DFT results

Q: What does rev-vdW-DF2 give for TaRuRhTi [P4mm, no. 99]?
A: The density of states within about 0.2 eV of the Fermi energy is 0.822 states/eV per atom and the Fermi velocity averaged over the Fermi surface is 3.660 10⁵ m/s.

Task: estimate the SevenNet-l3i5 (machine-learned potential) result for ω-Zr [P6/mmm].
Answer: frequency of the lowest Γ-point optical mode (negative values denote imaginary frequencies) 60.52 cm^-1

Task: estimate the PET-OMat-S (machine-learned potential) result for VNbC2 [P-6m2, no. 187].
Answer: bulk modulus K 223 GPa

In the lab, YGa2 (P6/mmm) shows a volume of 21.05 Å³/atom (diffraction).
Task: estimate the PET-OMat-S (machine-learned potential) result for YGa2 [P6/mmm].
Answer: mean atomic volume 21.1 Å³ per atom

Q: What does PET-OMat-S (machine-learned potential) give for Ir2RhAg [P3m1, no. 156]?
A: The frequency of the lowest Γ-point optical mode (negative values denote imaginary frequencies) is 63.16 cm^-1.

Experiment gives LaAlO3 (R-3c) at ambient pressure a volume of 10.85 Å³/atom (diffraction).
Q: What does PBEsol give for rhombohedral lanthanum aluminum oxide (at a pressure of 4.5 GPa)?
A: The mean atomic volume is 10.6 Å³ per atom.

Q: What does AM05 give for InAl2N3 [I-4m2, no. 119]?
A: The mean atomic volume is 12.1 Å³ per atom.

As measured, Na (Im-3m) has an electron–phonon coupling constant of 0.16 (empirical, from tunnelling, Tc and specific heat).
Task: estimate the PBEsol result for Na [Im-3m].
Answer: electron-phonon coupling constant λ 0.182 and electronic mean free path at T = 300 K 38.99 nm

Q: What does PET-OMAD-S (machine-learned potential) give for Rb4I3Br [Pm-3m]?
A: The bulk modulus K is 10 GPa.

In experiments on HfSiO4 (I41/amd) at ambient pressure, the volume is 10.73 Å³/atom (diffraction).
Q: What does PET-OMAD-S (machine-learned potential) give for zircon-type hafnium orthosilicate (at a pressure of 12 GPa)?
A: The mean atomic volume is 10.2 Å³ per atom.

Q: What does PBEsol give for rock-salt yttrium mononitride?
A: The Hill-averaged Poisson ratio is 0.200, the vL (polycrystal) is 7.568 km s⁻¹, the polycrystalline transverse sound velocity is 4.636 km s⁻¹ and the ΘD (elastic) is 627.7 K.

As measured, LaLuO3 (perovskite, Pnma) has a static permittivity of 22 (single crystal).
Q: What does PBEsol give for lanthanum lutetium oxide [P-6m2, no. 187]?
A: The static εr is 13.9.

Measurements on LuH2 (Fm-3m) at ambient pressure find a volume of 10.62 Å³/atom (diffraction).
Q: What does MACE-MPA-0 (machine-learned potential) give for fluorite-type lutetium dihydride (at a pressure of 8 GPa)?
A: The mean atomic volume is 9.7 Å³ per atom.

Task: estimate the rev-vdW-DF2 result for Mg3HgSe4 [P-43m, no. 215].
Answer: mean atomic volume 28.1 Å³ per atom

Q: What does PBE give for cubic perovskite caesium cadmium bromide [Pm-3m, no. 221]?
A: The electron band mass is 0.14 m_0.

In experiments on Rb (Im-3m), the plasma energy is 3.65 eV (from optical plasma edge, core polarisation neglected).
Q: What does r2SCAN give for elemental rubidium [Im-3m, no. 229]?
A: The density of states within about 0.2 eV of the Fermi energy is 0.819 states/eV per atom, the Fermi velocity averaged over the Fermi surface is 8.249 10⁵ m/s, the direction-averaged Drude plasma frequency is 3.830 eV and the orientation-averaged ρλ product is 26.34 10⁻¹⁶ Ω m².

Task: estimate the PBEsol result for Ga2AlBN4 [P-42m] (+0.75% biaxial strain in the (001) plane).
Answer: a-axis length 4.285 Å, lattice constant c 4.208 Å, density ρ 5.014 g cm⁻³, mean nearest-neighbour distance 1.746 Å, minimum distance from Al to its nearest neighbors 1.893 Å and maximum distance from Al to its first-shell neighbors 1.893 Å

Q: What does MACE-MPA-0 (machine-learned potential) give for ZrNbMo2 [Fm-3m]?
A: The bulk modulus K is 206 GPa.

Task: estimate the PBE result for SrTl [Pm-3m].
Answer: density of states within about 0.2 eV of the Fermi energy 0.590 states/eV per atom, Fermi velocity averaged over the Fermi surface 7.874 10⁵ m/s, shear modulus (VRH average) 15.32 GPa, Young's modulus E in the Hill approximation 38.00 GPa, elastic constant C11 37.47 GPa and elastic constant C12 17.81 GPa

Q: What does SevenNet-l3i5 (machine-learned potential) give for TaMo [Pm-3m, no. 221]?
A: The mean atomic volume is 16.9 Å³ per atom.

Q: What does GFN1-xTB (tight binding) give for InGaN2 [R-3m, no. 166]?
A: The mean atomic volume is 12.6 Å³ per atom.

Task: estimate the PBEsol result for HgZnSe2 [R3m, no. 160].
Answer: shear modulus (VRH average) 19.26 GPa, Young's modulus E in the Hill approximation 51.85 GPa, elastic constant C11 83.21 GPa, elastic constant C12 40.76 GPa, elastic constant C13 39.79 GPa and elastic constant C33 100.5 GPa

In experiments on ScSb (Fm-3m) at ambient pressure, the volume is 25.14 Å³/atom (diffraction).
Q: What does LDA give for rock-salt ScSb [Fm-3m] (at 1.5 GPa)?
A: The mean atomic volume is 23.2 Å³ per atom.

Q: What does PBEsol give for rock-salt caesium fluoride?
A: The direction-averaged hole mass mh (harmonic mean) is 1.808 m_0.

Q: What does PBE give for rock-salt ZrN [Fm-3m]?
A: The density of states within about 0.2 eV of the Fermi energy is 0.335 states/eV per atom and the Fermi velocity averaged over the Fermi surface is 10.19 10⁵ m/s.

Q: What does PBE+D3(BJ) give for fcc elemental tin?
A: The density of states within about 0.2 eV of the Fermi energy is 0.532 states/eV per atom, the Fermi velocity averaged over the Fermi surface is 15.03 10⁵ m/s, the direction-averaged Drude plasma frequency is 11.11 eV, the orientation-averaged ρλ product is 6.245 10⁻¹⁶ Ω m² and the ΔE with respect to the β-tin structure is 24.54 meV atom⁻¹.

Task: estimate the PBEsol result for HfTa3C4 [Pm-3m].
Answer: mean atomic volume 11.2 Å³ per atom

Q: What does r2SCAN give for AlB2-type zirconium boride (-0.8% strain applied along the [11-20] axis)?
A: The density of states within about 0.2 eV of the Fermi energy is 0.092 states/eV per atom, the direction-averaged Drude plasma frequency is 4.524 eV, the orientation-averaged ρλ product is 23.18 10⁻¹⁶ Ω m², the E_strain is 1.119 meV atom⁻¹ and the uniaxial stress (tension positive) is -4.443 GPa.

Q: What does PBE give for AuCu3-type LuPt3?
A: The density of states within about 0.2 eV of the Fermi energy is 0.716 states/eV per atom.

Task: estimate the HSE06@PBE result for AlBAs2 [P-4m2, no. 115] (at a pressure of 6 GPa).
Answer: theoretical electronic band gap 1.17 eV

In the lab, unstrained Nb2AlC (MAX phase, P63/mmc) shows a = 3.1, c = 13.8 Å. In the lab, unstrained Nb2AlC (P63/mmc) shows a density of 6.34 g/cm³ (polycrystal).
Task: estimate the PBEsol result for Nb2AlC MAX phase [P6_3/mmc, no. 194] (biaxial ε∥ = -3%, (10-10) plane).
Answer: lattice constant c 13.43 Å, density ρ 6.776 g cm⁻³, mean nearest-neighbour distance 2.301 Å, minimum distance from Nb to its nearest neighbors 2.142 Å, maximum distance from Nb to its first-shell neighbors 2.181 Å and (10-10) out-of-plane strain 2.263 %

Experiment gives W (Im-3m) a product of resistivity and mean free path of 10.1 10⁻¹⁶ Ω m² (film, by Fuchs' model, Fuchs-Sondheimer fit of resistivity against thickness). Experiment gives unstrained W (Im-3m) a plasma energy of 6.41 eV (Drude fit by eye to infrared optical constants).
Q: What does PBE give for W [Im-3m] (-3% biaxial strain in the (001) plane)?
A: The Drude plasma energy ħω_p along the c axis is 8.069 eV, the orientation-averaged ρλ product is 7.063 10⁻¹⁶ Ω m², the ab-plane ρ × λ is 6.998 10⁻¹⁶ Ω m² and the c-axis resistivity–mean free path product is 7.197 10⁻¹⁶ Ω m².